First-principles data

Task: estimate the PBEsol result for Ba6MnNi in P-31c (remark: not the ground state).
Answer: net magnetization 0.35 μB per atom

Task: estimate the r2SCAN result for UCu2Si2 in I4/mmm.
Answer: net magnetization 0.00 μB per atom
When it is measured, the net moment is 0.35 μB/atom (at 2 K, by magnetisation measurements, on a single crystal).